First-principles data

CrFeIr2 in Pmm2 (1 + 1 superlattice) was studied in DFT (PBEsol), where its mean nearest-neighbour (NN) distance of iron for a coordination number of 12 equals 2.583 Å.
InCl (indium(I) chloride) in Fm3̄m was studied in HSE06 hybrid DFT, where its cell volume per atom equals 33.8 Å³/atom. Experimentally, InCl (P213) has a volume of 29.56 Å³/atom (diffraction).
MoRuSi in P6̄m2 was studied in PET-OMat-S (machine-learned potential), where its formation energy per atom equals -0.33 eV per atom.
BiCuIn₂Pd in P3m1 was studied in mBEEF, where its average DOS within approximately ±0.4 eV of the Fermi level equals 0.382 states/eV per atom.
Within DFT (PBEsol), B₂CrMn in I4̄m2 (m/n superlattice, m = 1, n = 1) is found to have a cell volume per atom of 8.1 Å³/atom.
Within MVS, MgMnSe₂ in P4/mmm (m/n superlattice, m = 3, n = 3) (remark: not the ground state) is found to have a largest atomic spin magnetic moment of 4.511 μB.
Al₆BiSbTe₄ in P4/nmm (m/n superlattice, m = 2, n = 2) was studied in DFT (PBEsol), where its formation energy per atom equals -0.14 eV per atom.
Within WC, NiPd₂Ta in I4/mmm is found to have a reflectance (589 nm) of 57.51 %, a real part of the complex refractive index at 589 nm of 4.876, an extinction coefficient k at 589 nm of 3.373, a real part of the complex refractive index at 193 nm of 1.311 and an extinction coefficient k at 193 nm of 2.377.
MoNbW₆ in Pmmm (m/n superlattice, m = 1, n = 1) was studied in PET-OMat-S (machine-learned potential), where its bulk modulus equals 273 GPa.
Within DFT (PBEsol), ZrNb2Cd in P42/mmc is found to have a single-crystal elastic constant C33 of 236.0 GPa, a single-crystal elastic constant C44 of 13.21 GPa, an ω_max(Γ) of the simulation cell of 236.3 cm⁻¹ and a Poisson's ratio ν_H in the Hill approximation of 0.383.
Within DFT (PBEsol), Pt₄SnU in F4̄3m is found to have a cell volume per atom of 17.9 Å³/atom.
Mo₈NbTa in P4/n (m/n superlattice, m = 2, n = 2) was studied in SG4, where its cell volume per atom equals 15.8 Å³/atom.